DFT results

Crystal & Symmetry & Case & Functional & Remark & Result & measured \\
\hline
AlBr$_{6}$Cs$_{2}$Na & Fm-3m, cubic & - & PBEsol+D3(BJ) & - & mean electron effective mass 0.34 electron masses & - \\
Ba$_{2}$Sb & Fm-3m, cubic & - & DFT (r2SCAN) & - & volume 46.8 Å³ per atom & - \\
AgAl$_{2}$CuO$_{4}$ & P-6m2, hexagonal & +1% (0001) biaxial strain & DFT (PBEsol) & - & energy relative to the unstrained cell 1.820 meV/atom; mean in-plane stress, positive in tension 3.431 GPa & - \\
CaIn$_{4}$La & Imm2, orthorhombic & - & DFT (r2SCAN) & - & volume 27.9 Å³ per atom & - \\
Cu$_{2}$SrTe$_{2}$ & I4/mmm, tetragonal & uniaxial [100] strain of -1.2% & DFT (PBEsol) & - & calculated band gap 0.16 eV & - \\
ordered In$_{0.2}$Al$_{0.8}$As$_{0.6}$Sb$_{0.4}$ & Imm2, orthorhombic & - & DFT (r2SCAN) & - & hole mass (harmonic mean over directions) 0.217 m_e; shear modulus (Hill average) 35.71 GPa; Young's modulus (Hill average) 90.19 GPa; Poisson's ratio (Hill average) 0.263; Vickers hardness (empirical estimate) 5.392 GPa & - \\
scandium oxybromide & C2/m, monoclinic & - & r²SCAN+D3(BJ)-ATM & - & formation energy -3.15 eV per atom & - \\
Mn$_{2}$Sn & I4/mmm, tetragonal & - & DFT (PBEsol) & - & volume 14.2 Å³ per atom & Mn2Sn (P63/mmc): volume 15.48 Å³/atom (diffraction) \\
Cl$_{6}$Li$_{2}$RbY & R-3, rhombohedral & shear strain of +1.8% between the [0001] and [1-100] directions & PET-OMAD-S (machine-learned potential) & - & energy relative to the unstrained cell 0.153 meV/atom; shear stress 0.097 GPa & - \\
Cs2SeI4 & I4/mmm & -3% biaxial strain in the (001) plane & TM & - & volume 48.2 Å³ per atom & - \\
LiOsSiTa & F-43m, cubic & - & SCAN & - & hole mass (harmonic mean over directions) 0.482 m_e & - \\
CaCu$_{2}$S$_{4}$Si & I-42m, tetragonal & - & QSGW & - & calculated smallest direct gap 3.757 eV & - \\
CLaSi$_{2}$Ti$_{2}$ & P4/mmm, tetragonal & constrained to the LaV$_{2}$Si$_{2}$C lattice & hybrid DFT (HSE06) & - & calculated band gap 0.00 eV & - \\
L12 Au$_{3}$Cu & - & shear strain of +1.2% between the [110] and [001] directions & MS2 & doubtful: the k-mesh, or the interpolation on it, may be too coarse & density of states within about 0.2 eV of the Fermi level 0.311 states/eV per atom; mean Fermi velocity 8.397 10⁵ m/s & - \\
ScAl5N6 & P-4m2 & - & DFT (PBEsol) & - & static dielectric constant 9.5 & - \\
Al$_{2}$SrZn$_{2}$ & Fmmm, orthorhombic & - & DFT (r2SCAN) & - & volume 20.4 Å³ per atom & - \\
Mo$_{5}$W & P-3m1, trigonal & - & PET-OMat-S (machine-learned potential) & - & volume 15.9 Å³ per atom & - \\
ordered ZnGa$_{1.5}$Al$_{0.5}$O$_{4}$ & R-3m, rhombohedral & -1.5% (0001) biaxial strain & SevenNet-l3i5 (machine-learned potential) & - & volume 10.3 Å³ per atom & - \\
MoSTe & R3m, rhombohedral & - & DFT-LDA & - & calculated smallest direct gap 1.408 eV & - \\
AlBaGa$_{2}$Zn & I-4m2, tetragonal & - & PET-MAD-S 1.6 (machine-learned potential) & without LO-TO splitting & highest zone-center phonon frequency 256 cm⁻¹ & - \\
Cu$_{4}$SnZn & F-43m, cubic & - & DFT-LDA & - & density of states within about 0.2 eV of the Fermi level 0.221 states/eV per atom & - \\
IrIn6 & P4/mmm & -3% biaxial strain in the (001) plane & DFT (r2SCAN) & - & density of states within about 0.2 eV of the Fermi level 0.456 states/eV per atom; mean in-plane stress, positive in tension -2.806 GPa & - \\
K$_{3}$PS$_{3}$ & R3m, rhombohedral & - & TPSS & doubtful & mean electron effective mass 1.12 electron masses & - \\
Al$_{5}$Ge & Cmmm, orthorhombic & - & SG4 & - & formation energy 0.03 eV per atom & - \\
C$_{2}$SiTi$_{2}$W & P6$_{3}$mc, hexagonal & - & rSCAN & - & volume 11.8 Å³ per atom & - \\
10H-zinc sulfide & - & -1.5% (11-20) biaxial strain & DD-r²SCANH & - & calculated smallest direct gap 3.998 eV & unstrained ZnS (cubic, F-43m): band gap 3.68 eV (298 K) \\
PdPtIn2 & Fm-3m & - & hybrid DFT (HSE06) & - & lowest optical phonon at the zone centre (negative if imaginary) 80.88 cm⁻¹ & - \\
Cd$_{2}$PbSeTe$_{2}$ & Cm, monoclinic & uniaxial [010] strain of +0.75% & PET-OMAD-S (machine-learned potential) & - & volume 35.4 Å³ per atom & - \\
SiTiV & P4/nmm, tetragonal & - & DFT (PBEsol) & without LO-TO splitting & highest zone-center phonon frequency 439 cm⁻¹ & - \\
MgZn5S2Te4 & P3m1 & - & vdW-DF2 & doubtful: the gap is so narrow that the bands may be crossed or inverted & calculated band gap 0.13 eV & - \\
ordered MgInBr$_{0.5}$Cl$_{2.5}$ & I4/mmm, tetragonal & - & hybrid DFT (HSE06) & - & calculated band gap 4.05 eV & - \\
YSc3Ag4 & Im-3m & - & DFT (PBEsol) & - & volume 20.3 Å³ per atom & - \\